Formula, Symmetry, Case, Functional, Remark, Result, lab value
MoSiGe, P3_212, +0.75% isotropic strain within the (0001) plane, DFT-PBEsol, -, E(ε) − E(0) 1.812 meV/atom; average of the two in-plane principal stresses (tension taken as positive) 2.721 GPa, -
W2IrPt, I4/mmm, -, DFT-PBEsol, -, C13 225.4 GPa; C33 584.7 GPa; C44 233.7 GPa; ħω_p (directional average) 6.536 eV; Drude ħω_p (ab-plane component) 7.040 eV; unscreened plasma frequency along c 5.386 eV, -
wurtzite InP, P6_3mc, "uniaxially strained by +1.5% along [1-100], zero transverse strain", DFT-HSE06, -, calculated smallest valence-to-conduction band gap at the same k-point 1.333 eV, "InP (P63mc): band gap = 1.42 eV (nanostructure, 300 K, photoluminescence)"
CoCu5, P2/m, -, DFT (LDA), -, magnetic moment per atom 0.2 μ_B/atom, -
3R-AgAlO2, -, -, DFT-r2SCAN, -, K_0 175 GPa, -
MnP-type NiSi, Pnma, +0.75% uniaxial deformation along [010], HISS, -, "electronic density of states near the Fermi level (within about 0.2 eV) 0.165 states/eV per atom; E(ε) − E(0) 0.360 meV/atom; uniaxial stress (+ tensile, − compressive) 1.222 GPa", -
MnP-type WP, -, -, DFT-r2SCAN, -, a 5.737 Å; b lattice parameter 3.267 Å; length of lattice vector c 6.207 Å; mass density 12.27 g/cc; ⟨d_NN⟩ 2.461 Å; minimum first-shell coordination distance d_min of W 2.461 Å, "a = 5.732, b = 3.249, c = 6.225 Å (single crystal, 120 K, single-crystal XRD, on the paper's own axes), density = 12.3 g/cm³ (MnP-type)"
Al2B4AsP5, Cm, -, r2SCAN+rVV10, -, volume per atom 15 Å³ per atom, -
WMoCrC3, P-6, -, DFT-r2SCAN, -, a 4.930 Å; length of lattice vector c 2.767 Å; mass density 10.49 g/cc; ⟨d_NN⟩ 2.126 Å, -
W3RuN4, P3m1, -, DFT-PBEsol, -, lowest Γ-point phonon frequency excluding acoustic modes (imaginary reported as negative) 49.67 1/cm, -
MnIn, P6/mmm, +1% uniaxial deformation along [11-20], DFT (LDA), -, electronic density of states near the Fermi level (within about 0.2 eV) 1.238 states/eV per atom; spin polarisation near the Fermi level -56.69 %; largest local spin magnetic moment μ_spin 3.240 Bohr magnetons, -
BeCdSi2Bi4, I-4, -, DFT-PBEsol, without LO-TO splitting, highest optical phonon frequency at Γ 408 1/cm, -